DFT results

Task: estimate the SevenNet-0 (machine-learned potential) result for TiSi$_{3}$C$_{4}$ (P3m1).
Answer: compression modulus 202 GPa

Task: estimate the PBE+D3 result for CuAu-ordered GaP$_{0.5}$As$_{0.5}$ (+1.6% biaxial strain parallel to (001)).
Answer: volume 22.4 Å³/atom

Task: estimate the DFT (PBE) result for Zr$_{8}$CN$_{7}$ (C2/m).
Answer: volume 12.2 Å³/atom

Experimentally, unstrained LaAlO3 (amorphous) has a band gap of 5.6 eV.
Q: What does GW (G0W0@PBE) give for cubic lanthanum aluminate (Pm-3m) (-2.4% biaxial strain parallel to (111))?
A: The calculated band gap is 4.86 eV.

Q: What does DFT (PBEsol) give for CsLiSnN$_{2}$ (P-4m2) (+1% biaxial strain parallel to (001))?
A: The electron band mass is 0.20 m₀.

Q: What does HSE06@PBE give for ordered Cd$_{0.5}$Hg$_{0.5}$S (Cm) (under uniaxial strain of +1% in the [100] direction, other dimensions fixed)?
A: The calculated band gap is 1.14 eV.

Q: What does DFT (PBE) give for Pt$_{3}$Cd$_{3}$Sn$_{2}$ (Pmm2) (+1% biaxial strain parallel to (001))?
A: The volume is 21.4 Å³/atom.

Task: estimate the MACE-MPA-0 (machine-learned potential) result for FePtNi$_{6}$ (Pmm2) (+1% biaxial strain parallel to (010)).
Answer: volume 11.9 Å³/atom

Q: What does DFT (LDA) give for Zr2TiN3 (P2/m) (remark: doubtful: it includes the strain energy of another functional's geometry)?
A: The E$_{f}$ is -2.11 eV/atom.

Q: What does PBE+D3(BJ) give for HfTaS2Se2 (Pm)?
A: The D(E) averaged from about 0.2 eV below to about 0.2 eV above E$_{F}$ is 0.341 states/eV per atom.

Q: What does EAM (force field) give for Ti2PdCu (Pmm2) (remark: without LO-TO splitting)?
A: The top zone-centre optical mode is 272 cm⁻¹.

Experiment gives SrSnO3 (Pnma) a volume of 13.07 Å³/atom (diffraction).
Q: What does rigid-ion Morse (force field) give for strontium stannate (R-3)?
A: The volume is 14.8 Å³/atom.

Q: What does DFT (r2SCAN) give for chalcopyrite lithium thioindate?
A: The electron band mass is 0.33 m₀.

Task: estimate the DFT (PBE) result for ordered AlP$_{0.75}$As$_{0.25}$ (Amm2) (keeping the Ga$_{4}$P$_{3}$As lattice) (remark: without LO-TO splitting).
Answer: top zone-centre optical mode 417 cm⁻¹

Task: estimate the DFT (PBE) result for Mn$_{2}$FeNi$_{9}$ (Cmmm).
Answer: net magnetization 1.25 μB/atom

Task: estimate the DFT (PBEsol) result for Ti2CN (R-3m) (+2% biaxial strain in the (0001) plane).
Answer: volume 9.9 Å³/atom

Task: estimate the PBE+D3(BJ) result for SbVS$_{4}$ (P-6m2) (moments aligned ferromagnetically).
Answer: lattice constant a 3.346 Å, c 11.93 Å, D$_{calc}$ 4.319 g/cc and average nearest-neighbour interatomic distance 2.507 Å

Task: estimate the DFT (PBEsol) result for LiCaHfNbO$_{6}$ (F-43m).
Answer: calculated E$_{g}$ (direct) 2.513 eV

Q: What does DFT (PBEsol) give for CaTaO3 (Pm-3m) (on the lattice of SrTaO3)?
A: The Hill-averaged Poisson ratio is 0.354, the polycrystalline longitudinal sound velocity is 6.132 km/s, the transverse wave speed c$_{T}$ in a polycrystalline solid is 2.918 km/s and the θ$_{D}$ from elastic constants is 415.4 K.

Q: What does DFT (PBEsol) give for CdCuS2 (P3m1)?
A: The E$_{f}$ is -0.32 eV/atom.

Q: What does DFT (PBEsol) give for Pb$_{4}$S$_{2}$SeTe (Pmmm)?
A: The E$_{f}$ is -0.45 eV/atom.

Measurements on PbTe (rocksalt, Fm-3m) at ambient pressure find a smallest direct gap of 0.32 eV (300 K).
Task: estimate the GW (G0W0@PBE) result for rock-salt PbTe (Fm-3m) (at 6 GPa).
Answer: calculated E$_{g}$ (direct) 0.584 eV

Q: What does HSE06@PBE give for SnSrZr2O6 (Amm2)?
A: The calculated E$_{g}$ (direct) is 4.611 eV.

Task: estimate the DFT (PBEsol) result for Ga$_{2}$BP$_{3}$ (Imm2) (-1.5% biaxial strain parallel to (001)).
Answer: lowest optical-branch frequency at the BZ center (negative for an imaginary mode) 99.40 cm⁻¹

Task: estimate the DFT (PBEsol) result for Mg$_{2}$CeLa (Fm-3m) (-0.5% biaxial strain parallel to (001)).
Answer: volume 28.4 Å³/atom

Q: What does DFT (LDA) give for Ga$_{2}$Al$_{2}$N$_{3}$Sb (Pm)?
A: The E$_{f}$ is -0.51 eV/atom.

Task: estimate the DFT (PBEsol) result for Sr$_{3}$ZrSn$_{2}$O$_{9}$ (P-3m1).
Answer: electron band mass 0.31 m₀

Measurements on Ni2P2O7 (P21/c) find a volume of 10.71 Å³/atom (diffraction).
Q: What does PBE+U give for sigma-nickel pyrophosphate?
A: The volume is 10.7 Å³/atom.

Q: What does PET-OMat-S (machine-learned potential) give for AuZn$_{4}$Al$_{5}$ (Cm)?
A: The G$_{H}$ is 17.09 GPa, the Young's modulus E in the Hill approximation is 47.33 GPa, the Hill-averaged Poisson ratio is 0.385, the polycrystalline longitudinal sound velocity is 4.039 km/s, the transverse wave speed c$_{T}$ in a polycrystalline solid is 1.748 km/s and the θ$_{D}$ from elastic constants is 225.9 K.

Task: estimate the DFT (r2SCAN) result for BaSr$_{2}$Ti$_{3}$O$_{9}$ (P-3m1).
Answer: lowest optical-branch frequency at the BZ center (negative for an imaginary mode) -138.9 cm⁻¹

Q: What does DFT (PBE) give for CaMgNH (I4$_{1}$md)?
A: The compression modulus is 68 GPa.

Task: estimate the DFT (PBE) result for Ag$_{2}$NiSn (Fm-3m) (pressurized to 3 GPa).
Answer: D(E) averaged from about 0.2 eV below to about 0.2 eV above E$_{F}$ 0.472 states/eV per atom and mean Fermi speed 6.911 10⁵ m/s